1. monoclinic ZrVS$_{4}$ (Pc, no. 7): mBJ largest local spin magnetic moment μ$_{spin}$ 1.041 Bohr magnetons
2. MoCoSi (F-43m): DFT (PBE) largest local spin magnetic moment μ$_{spin}$ 0.350 Bohr magnetons
3. rhombohedral ScFeCl$_{6}$ (R3, no. 146), isolated sheet, 1L: HSEsol largest local spin magnetic moment μ$_{spin}$ 4.091 Bohr magnetons
4. kyanite (Al2SiO5) (P-1), neutral Si vacancy (site 1 of 2), 32-atom cell: DFT (r2SCAN) (remark: doubtful) largest local spin magnetic moment μ$_{spin}$ 0.740 Bohr magnetons
5. triclinic MoTe$_{4}$Br (P$\bar{1}$, no. 2), substitutional Cl on the Te site (site 3 of 4), 1-in-16 replacement: vdW-DF2 largest local spin magnetic moment μ$_{spin}$ 0.483 Bohr magnetons
6. rhombohedral LiCrSSe (R3m, no. 160), (11$\bar{2}$0) surface plane, 5.4 Å thick film: vdW-DF-cx largest local spin magnetic moment μ$_{spin}$ 3.187 Bohr magnetons
7. cubic cobalt aluminate (Fd$\bar{3}$m, no. 227): DFT (PBEsol) largest local spin magnetic moment μ$_{spin}$ 2.427 Bohr magnetons; vs measured: ordered moment = 1.9 μB (spinel, for Co, 3 K, neutron powder diffraction)
8. monoclinic Na$_{2}$CoSnO$_{4}$ (C2/m, no. 12): DFT (PBE) largest local spin magnetic moment μ$_{spin}$ 2.491 Bohr magnetons
9. tolbachite (copper(II) chloride), isolated sheet, 2-layer slab: PBE+D3(BJ) largest local spin magnetic moment μ$_{spin}$ 0.498 Bohr magnetons
10. MnAlO3 (P-1): r²SCAN+rVV10 largest local spin magnetic moment μ$_{spin}$ 3.182 Bohr magnetons
11. tetragonal chromium tantalate (I4$_{1}$md, no. 109), (110) surface plane, 7.0 Å thick film: DFT (r2SCAN) largest local spin magnetic moment μ$_{spin}$ 2.397 Bohr magnetons
12. trigonal ZrPCl (P3m1, no. 156), substitutional O on the Cl site, (0001)-oriented, in-plane biaxial strain of +2.4%, 1 of 9 sites doped: optB88-vdW largest local spin magnetic moment μ$_{spin}$ 0.142 Bohr magnetons
13. Ga4Al3As7 (Cm), neutral Ga vacancy (site 4 of 4), 42-atom cell: DFT (PBEsol) largest local spin magnetic moment μ$_{spin}$ 0.096 Bohr magnetons
14. rhombohedral Zr$_{3}$PtS$_{8}$ (R$\bar{3}$m, no. 166), neutral O interstitial, simulation box of 24 atoms: DFT (PBE) (remark: doubtful) largest local spin magnetic moment μ$_{spin}$ 1.265 Bohr magnetons
15. BaMn2Sb2 (I4/mmm): DFT-LDA largest local spin magnetic moment μ$_{spin}$ 3.755 Bohr magnetons; vs measured: ordered moment = 3.83 μB (tetragonal ThCr2Si2-type, single crystal, for Mn, 6 K, single-crystal neutron diffraction)
16. tetragonal zinc oxide (P4$_{2}$/mnm, no. 136), substitutional N on the O site, (001)-oriented, in-plane biaxial strain of +3%, 1 of 16 sites doped: DFT (PBEsol) largest local spin magnetic moment μ$_{spin}$ 0.267 Bohr magnetons
17. trigonal MnZnOTe (P3m1, no. 156), (11$\bar{2}$0) surface plane, 7.8 Å thick film: DFT (PBE) largest local spin magnetic moment μ$_{spin}$ 4.396 Bohr magnetons
18. Li4CuCoO4 (P2/m): DFT (PBE) largest local spin magnetic moment μ$_{spin}$ 0.970 Bohr magnetons
19. trigonal Ta$_{3}$Nb$_{2}$CrN$_{6}$ (P3, no. 143): DFT (PBE) (remark: doubtful) largest local spin magnetic moment μ$_{spin}$ 1.206 Bohr magnetons
20. NiCuO4 (Imma): DFT (PBE) largest local spin magnetic moment μ$_{spin}$ 0.323 Bohr magnetons
21. tetragonal chromium nitride (I4/mmm, no. 139): DFT (PBE) largest local spin magnetic moment μ$_{spin}$ 2.065 Bohr magnetons; vs measured: CrN (orthorhombic antiferromagnetic, Pnma): ordered moment = 2.36 μB (for Cr, neutron diffraction)
22. cubic CsTiF$_{3}$ (Pm$\bar{3}$m, no. 221): DFT (PBEsol) largest local spin magnetic moment μ$_{spin}$ 1.650 Bohr magnetons
23. BiI3-type ferric chloride: rVV10 (remark: not the ground state) largest local spin magnetic moment μ$_{spin}$ 3.811 Bohr magnetons; vs measured: ordered moment = 4.3 μB (for Fe, 4.2 K)
24. tetragonal lithium hexafluoromanganate(IV) (P4$_{2}$/mnm, no. 136), neutral missing F atom (site 2 of 2), simulation box of 36 atoms: DFT (PBEsol) (remark: doubtful) largest local spin magnetic moment μ$_{spin}$ 3.574 Bohr magnetons
25. Li2VAlO4 (Pmmn), (100) surface, 6.1 Å film: DFT (PBEsol) largest local spin magnetic moment μ$_{spin}$ 1.382 Bohr magnetons
26. trigonal Al$_{4}$Se$_{3}$S (P3m1, no. 156), substitutional Fe on the Al site (site 2 of 4), 1-in-16 replacement: vdW-DF-cx largest local spin magnetic moment μ$_{spin}$ 2.912 Bohr magnetons
27. monoclinic CdMnCl$_{4}$ (P2/m, no. 10), isolated sheet, 1L: PBE+U largest local spin magnetic moment μ$_{spin}$ 4.643 Bohr magnetons
28. monoclinic MnVO$_{4}$ (P2$_{1}$/c, no. 14), (001) surface plane, 4.9 Å thick film: DFT (PBE) largest local spin magnetic moment μ$_{spin}$ 3.510 Bohr magnetons
29. A-type lanthanum oxide, substitutional Sr on the La site, 16.7% Sr doping: DFT (PBEsol) largest local spin magnetic moment μ$_{spin}$ 0.150 Bohr magnetons
30. H2CoO2 (C2/m): LDA+U largest local spin magnetic moment μ$_{spin}$ 2.529 Bohr magnetons
31. cubic Ba$_{2}$SbVO$_{6}$ (Fm$\bar{3}$m, no. 225): DFT (r2SCAN) largest local spin magnetic moment μ$_{spin}$ 1.866 Bohr magnetons
32. orthorhombic Fe$_{3}$Co (Cmmm, no. 65), (010) surface plane, 7.9 Å thick film: DFT (PBEsol) largest local spin magnetic moment μ$_{spin}$ 2.727 Bohr magnetons